Simulation summary

With r2SCAN+D3(BJ), we obtain for YPaO<sub>4</sub> (I4<sub>1</sub>/amd, #141) ((001) plane strained biaxially by +4.5%, remaining dimensions unchanged) a hole mass (harmonic mean over directions) of 1.132 m_e, an energy relative to the unstrained cell of 75.14 meV/atom and a mean in-plane stress, positive in tension of 19.03 GPa.
With PET-MAD-S 1.6 (machine-learned potential), we obtain for MgZn<sub>5</sub>O<sub>6</sub> (P3m1, #156) ([1-100] axis strained uniaxially by +3%) a volume of 11.9 Å³ per atom.
Calculations on cubic aluminum monophosphide ((001) plane strained biaxially by +1.6%, remaining dimensions unchanged) with r2SCAN meta-GGA yield a mean electron effective mass of 0.33 electron masses.
Calculations on Cd2SeTe (R3m) with DFT (PBE) yield a volume of 33.1 Å³ per atom.
Calculations on rock-salt BaTe (Fm-3m) (-1.2% uniaxial strain along [001]) with PBEsol0 yield a calculated band gap of 2.69 eV.
With AM05, we obtain for TaMoN<sub>2</sub> (P3m1, #156) a density of states within about 0.2 eV of the Fermi level of 0.326 states/eV per atom.
Calculations on Ge<sub>5</sub>Si (Imm2, #44) (+0.5% equibiaxial strain in (001)) with DFT (PBEsol) yield a longest distance from Ge to its first shell of neighbours of 2.467 Å and a strain normal to the (001) plane of -0.386 %.
With PBEsol+D3, we obtain for orthorhombic zinc silicon nitride (Pna2<sub>1</sub>, #33) (-0.5% equibiaxial strain in (001)) (remark: doubtful) a hole mass (harmonic mean over directions) of 1.242 m_e.
Calculations on ZnCdBi<sub>4</sub>Se<sub>8</sub> (C2, #5) with HSE06@PBE yield a calculated smallest direct gap of 0.803 eV.
Calculations on In<sub>2</sub>GaAlSbAs<sub>3</sub> (Pmm2, #25) ([010] axis strained uniaxially by -1%) with GW (G₀W₀@PBE) yield a calculated smallest direct gap of 0.773 eV.
With DFT (PBE), we obtain for Ag3Cu2NiSn2 (Pm) (-1.5% biaxial strain in the (001) plane) a volume of 16.6 Å³ per atom.
With DFT (PBE), we obtain for Ag<sub>3</sub>Au (Pm-3m, #221) (cell parameters taken from Ag<sub>3</sub>In) a density of states within about 0.2 eV of the Fermi level of 0.296 states/eV per atom.
Measurements on GdCo5 (P6/mmm) find a saturation moment per atom of 0.2667 μB (low-temperature magnetization). With SCAN, we obtain for CaCu5-type GdCo<sub>5</sub> a net magnetic moment of 2.48 μB per atom.
Calculations on Na<sub>4</sub>AgCl<sub>5</sub> (Immm, #71) ([010] axis strained uniaxially by -0.5%) with PET-OMat-S (machine-learned potential) yield a volume of 22.8 Å³ per atom.
Experiment gives unstrained NaCl (phase not stated) a static permittivity of 5.9 (298 K, dc). With PBE+D3(BJ), we obtain for NaCl (common salt) (cell parameters taken from NaBr) a static dielectric constant of 9.8.
With DFT (PBE), we obtain for PbZn<sub>2</sub>PSb (P4mm, #99) (under an applied pressure of 1 GPa) a density of states within about 0.2 eV of the Fermi level of 0.386 states/eV per atom.